Calculated properties

When omega-Ti is calculated with PET-OMat-S (machine-learned potential), the energy relative to the hcp structure is -4.65 meV/atom.
When TiTaCu2 in Fm-3m is calculated with EAM (force field), the bulk modulus is 140 GPa.
When BaCO<sub>3</sub> in R3m is calculated with PBEsol, the elastic Debye temperature is 314.2 K.
When zinc-blende GaAs in F-43m (+2.4% uniaxial strain along [110], other dimensions held) is calculated with HSE06@PBE, the theoretical smallest direct gap is 0.822 eV. As measured, unstrained GaAs (zincblende, F-43m) has a band gap of 1.43 eV.
We ran PET-OMAD-S (machine-learned potential) on D022 TiAl3 in I4/mmm (at 6 GPa) and found that its elastic constant C44 is 106.8 GPa, its Poisson's ratio (Hill average) is 0.192, its longitudinal speed of sound in a polycrystal is 8.326 km/s, its transverse speed of sound in a polycrystal is 5.141 km/s and its elastic Debye temperature is 687.7 K. As measured, TiAl3 (tetragonal, I4/mmm) at ambient pressure has a C44 of 92 GPa (single crystal). As measured, TiAl3 (I4/mmm) at ambient pressure has a Poisson's ratio of 0.16 (single crystal) and a Debye temperature of 681 K (single crystal, 295 K, from elastic constants, ultrasonic velocities).
We ran SevenNet-0 (machine-learned potential) on Zn<sub>2</sub>MgO<sub>3</sub> in I4/mmm and found that its formation energy is -1.81 eV per atom.
When Ag is calculated with r2SCAN, the bulk modulus is 103 GPa. When Ag (Fm-3m) is measured, the bulk modulus is 103.8 GPa (300 K, adiabatic).
When PdIr in P4/mmm is calculated with PET-OMAD-S (machine-learned potential), the transverse speed of sound in a polycrystal is 2.698 km/s and the elastic Debye temperature is 370.6 K.
We ran PBEsol on zinc-blende BAs (+1.2% biaxial strain in the (111) plane) (remark: without LO-TO splitting) and found that its highest zone-center phonon frequency is 690 cm⁻¹. When unstrained BAs (zinc blende, F-43m) is measured, the highest zone-centre phonon is 698 cm⁻¹ (single crystal, 294 K, Raman spectroscopy).
We ran PBEsol on chalcopyrite MgGeP<sub>2</sub> and found that its lowest optical phonon at the zone centre (negative if imaginary) is 98.64 cm⁻¹, its mean lattice thermal conductivity at 300 K is 16.15 W/(m K), its lattice thermal conductivity across the c axis at 300 K is 15.71 W/(m K), its lattice thermal conductivity along the c axis at 300 K is 17.03 W/(m K) and its mean lattice thermal conductivity at 300 K with a single isotope of each element is 16.78 W/(m K).
We ran PBEsol on HSE06 bands + SOC on AlBaGeH in P3m1 and found that its electron mobility at 300 K (mean over directions) is 129.6 cm²/(V s), its electron mobility at 300 K (in the basal plane) is 171.3 cm²/(V s), its electron mobility at 300 K (along c) is 46.09 cm²/(V s), its hole mobility at 300 K (mean over directions) is 162.3 cm²/(V s), its hole mobility at 300 K (in the basal plane) is 201.8 cm²/(V s) and its hole mobility at 300 K (along c) is 83.52 cm²/(V s).
When ZrSi<sub>2</sub>N<sub>3</sub> in P-3m1 is calculated with PET-OMat-S (machine-learned potential), the volume is 9.5 Å³ per atom.
We ran PET-OMAD-S (machine-learned potential) on ZrNbC2 in P4/mmm and found that its bulk modulus is 248 GPa.
When NiAs-type NiS is calculated with PET-OMat-S (machine-learned potential), the elastic constant C44 is 9.32 GPa, the Poisson's ratio (Hill average) is 0.435, the longitudinal speed of sound in a polycrystal is 5.197 km/s, the transverse speed of sound in a polycrystal is 1.760 km/s and the elastic Debye temperature is 251.4 K. When it is measured, the Debye temperature is 373 K (calorimetric, low-temperature heat capacity).
We ran SCAN on Sc<sub>3</sub>HfN<sub>4</sub> in Pm-3m (remark: doubtful) and found that its density of states within about 0.4 eV of the Fermi level is 0.136 states/eV per atom.
When NiAgRh2 in I4/mmm is calculated with PBEsol, the density is 11.39 g/cm³, the mean distance to the nearest neighbour is 2.648 Å, the lattice constant a is 3.745 Å, the lattice constant c is 7.740 Å and the mean distance from the Rh site to its 12 nearest neighbours is 2.678 Å.
We ran r2SCAN on MoWGeSi<sub>3</sub> in P4mm and found that its resistivity from phonons at 300 K (in the basal plane) is 15.63 μΩ cm, its resistivity from phonons at 300 K (along c) is 10.63 μΩ cm, its electron-phonon coupling constant λ is 0.079 and its electrons' mean free path at 300 K is 43.51 nm.
When body-centered cubic V (-1% biaxial strain in the (001) plane) is calculated with MEAM (force field), the energy relative to the unstrained cell is 1.993 meV/atom and the mean in-plane stress, positive in tension is -2.288 GPa.
We ran rev-vdW-DF2 on NaCl-type SrTe and found that its shear modulus (Hill average) is 21.83 GPa, its Young's modulus (Hill average) is 54.05 GPa, its elastic constant C11 is 83.98 GPa, its elastic constant C12 is 9.58 GPa and its elastic constant C44 is 15.05 GPa.
When MoWN in I-4m2 (on the lattice of WMoC) is calculated with PBEsol, the density of states within about 0.2 eV of the Fermi level is 0.657 states/eV per atom, the Drude plasma energy (mean over directions) is 5.184 eV, the Drude plasma energy (in the basal plane) is 5.485 eV, the Drude plasma energy (along c) is 4.521 eV, the resistivity times mean free path, ρλ (mean over directions) is 8.216 10⁻¹⁶ Ω m² and the resistivity times mean free path, ρλ (in the basal plane) is 7.401 10⁻¹⁶ Ω m².
We ran MS2 on AlScN<sub>2</sub> in P-4m2 and found that its volume is 12.4 Å³ per atom.
We ran PBE0@PBE on CaAl2Si2-type BaMg2As2 in P-3m1 and found that its theoretical band gap is 2.38 eV.
We ran GW (G₀W₀@PBE) on NaCl-type SrS (+1.5% biaxial strain in the (001) plane) and found that its theoretical smallest direct gap is 4.448 eV. Experiment gives unstrained SrS (NaCl type, Fm-3m) a smallest direct gap of 4.83 eV (single crystal, 2 K, direct gap at X point).
When Au2CuAl in I-4m2 is calculated with PBEsol, the formation energy is -0.28 eV per atom.
When rock-salt BaS in Fm-3m (at 1 GPa) is calculated with PBEsol, the volume is 31.1 Å³ per atom. Experimentally, BaS (Fm-3m) at ambient pressure has a volume of 32.58 Å³/atom (diffraction).
When AlIn<sub>2</sub>N<sub>3</sub> in I-4m2 is calculated with PET-OMat-S (machine-learned potential), the volume is 14.1 Å³ per atom.
We ran PET-OMat-S (machine-learned potential) on Ti<sub>2</sub>Ni<sub>3</sub>S<sub>2</sub> in R-3m and found that its volume is 13.5 Å³ per atom.
We ran PBEsol on VTiC<sub>2</sub> in P4/mmm and found that its formation energy is -0.72 eV per atom.
When fluorite-type SrF<sub>2</sub> is calculated with PBEsol, the volume is 15.9 Å³ per atom. In experiments on it, the volume is 15.54 Å³/atom (diffraction).
We ran MEAM (force field) on TiN (-1.2% uniaxial strain along [110]) and found that its lowest optical phonon at the zone centre (negative if imaginary) is 535.4 cm⁻¹.
We ran PBE on MoSiC2 in P-4m2 and found that its theoretical band gap is 0.00 eV.
We ran PBEsol on Pt (at 5 GPa) and found that its volume is 14.8 Å³ per atom. Experiment gives Pt (Fm-3m) at ambient pressure a volume of 15.08 Å³/atom (diffraction).